Computed values

Q: What does r²SCAN give for TaMoN in P3m1?
A: The mean atomic volume is 12.8 Å3/atom.
Experiment gives TaMoN (P4/nmm) a volume of 12.34 Å³/atom (diffraction).

Q: What does GGA-PBEsol give for RbO3Br in R3m?
A: The Hill shear modulus is 13.31 GPa, the Young's modulus (Voigt–Reuss–Hill average) is 32.68 GPa, the elastic constant C11 is 44.54 GPa, the elastic constant C12 is 12.87 GPa and the elastic constant C13 is 11.95 GPa.